GaAlNP in No. 26; SevenNet-l3i5 (machine-learned potential); shear modulus (Hill average) 34.45 GPa; Young's modulus (Hill average) 89.72 GPa
hcp Mg in No. 194; MEAM (force field); shear modulus (Hill average) 18.91 GPa; Young's modulus (Hill average) 48.46 GPa; energy relative to the R-3m structure -2.79 meV/atom; Poisson's ratio (Hill average) 0.282; longitudinal speed of sound in a polycrystal 5.976 km/s; transverse speed of sound in a polycrystal 3.295 km/s; vs experiment: shear modulus 16.7 GPa (polycrystal), Young's modulus 44.1 GPa (hcp), Poisson's ratio 0.29 (isotropic), longitudinal speed of sound 5.77 km/s (polycrystal, 295 K), transverse speed of sound 3.15 km/s (ultrasonic)
ZrNi2Sb in P63/mmc; SevenNet-0 (machine-learned potential); shear modulus (Hill average) 31.51 GPa; Young's modulus (Hill average) 88.00 GPa; elastic constant C11 177.5 GPa; elastic constant C12 139.8 GPa; elastic constant C13 107.9 GPa; elastic constant C33 211.1 GPa
Ni3AgBi in P-6m2; MACE-MPA-0 (machine-learned potential); shear modulus (Hill average) 14.95 GPa; Young's modulus (Hill average) 42.61 GPa; elastic constant C11 123.3 GPa; elastic constant C12 115.9 GPa; elastic constant C13 41.83 GPa; elastic constant C33 205.0 GPa
ordered InP0.25As0.5Sb0.25 in No. 8; GGA-PBE (remark: doubtful); shear modulus (Hill average) 24.22 GPa; Young's modulus (Hill average) 61.97 GPa; Poisson's ratio (Hill average) 0.280; Vickers hardness (empirical estimate) 3.657 GPa; longitudinal speed of sound in a polycrystal 3.901 km/s; transverse speed of sound in a polycrystal 2.158 km/s
Sn3N4 in No. 159; PET-OMAD-S (machine-learned potential); shear modulus (Hill average) 46.76 GPa; Young's modulus (Hill average) 124.9 GPa; elastic constant C11 186.3 GPa; elastic constant C12 97.76 GPa; elastic constant C13 92.94 GPa; elastic constant C33 202.0 GPa; vs experiment: Sn3N4 (γ, spinel, Fd-3m): shear modulus 64 GPa (nanoindentation)
antiperovskite Rb3AuO; SevenNet-0 (machine-learned potential); shear modulus (Hill average) 10.22 GPa; Young's modulus (Hill average) 26.14 GPa; elastic constant C11 34.75 GPa; elastic constant C12 12.17 GPa; elastic constant C44 9.56 GPa; Poisson's ratio (Hill average) 0.279
Ni5AuSn2 in No. 38; PET-OMat-S (machine-learned potential); shear modulus (Hill average) 51.92 GPa; Young's modulus (Hill average) 140.1 GPa